DFT results

Task: estimate the r2SCAN meta-GGA result for the iron cobalt aluminum boride FeCoAlB [F-43m, cubic].
Answer: volume 9.3 Å³/atom

Q: What does r2SCAN meta-GGA give for Y3Pa3Ge2Si9 [Pmma]?
A: The volume is 19.6 Å³/atom.

Q: What does r2SCAN meta-GGA give for the cesium gallium telluride CsGaTe2 [I4/mcm, tetragonal]?
A: The volume is 38.0 Å³/atom.
Experiment gives CsGaTe2 (C2/c) a volume of 38.40 Å³/atom (diffraction).

Task: estimate the r2SCAN meta-GGA result for Mg5RhPd5Bi [P4/nmm].
Answer: volume 16.4 Å³/atom

Q: What does r2SCAN+rVV10 give for Be4PoSe3 [Pmn2_1, orthorhombic]?
A: The volume is 18.9 Å³/atom.

Task: estimate the HSE06 hybrid DFT result for La4O4TeS [P-3m1, trigonal].
Answer: volume 21.0 Å³/atom

Q: What does r2SCAN meta-GGA give for triclinic CaSi2O5?
A: The volume is 10.3 Å³/atom.
Experimentally, CaSi2O5 (C2/c) has a volume of 10.00 Å³/atom (diffraction).

Task: estimate the r2SCAN meta-GGA result for Zr4PdCuGe4P2S2 [P-4m2, tetragonal].
Answer: volume 16.9 Å³/atom

Task: estimate the r2SCAN meta-GGA result for the titanium aluminum germanide Ti3Al7Ge2 [C2/m, monoclinic].
Answer: volume 15.5 Å³/atom

Q: What does r2SCAN meta-GGA give for manganese monosilicide (MnSi) [Pm-3m, cubic] (NSP calculation)?
A: The volume is 10.6 Å³/atom.
Experimentally, MnSi (P213) has a volume of 11.84 Å³/atom (diffraction).

Q: What does r2SCAN meta-GGA give for Rb2Ba3Mo3Re2O20 [I41/a]?
A: The volume is 17.3 Å³/atom.

Q: What does r2SCAN meta-GGA give for Sr2LaSb3O11 [Pn-3, cubic]?
A: The volume is 13.6 Å³/atom.

Q: What does r2SCAN meta-GGA give for the lanthanum cerium thorium nitride La2CeThN4 [P2/m, monoclinic]?
A: The volume is 17.7 Å³/atom.

Task: estimate the r2SCAN+rVV10 result for NaBi3O8 [Cmmm].
Answer: volume 13.5 Å³/atom

Q: What does r2SCAN+U give for brannerite-type magnesium metavanadate [C2/m, monoclinic]?
A: The volume is 11.2 Å³/atom.
In the lab, it shows a volume of 11.28 Å³/atom (diffraction).

Q: What does r2SCAN+U give for Sr16Cr7W8SbO48 [P1, triclinic]?
A: The volume is 12.4 Å³/atom.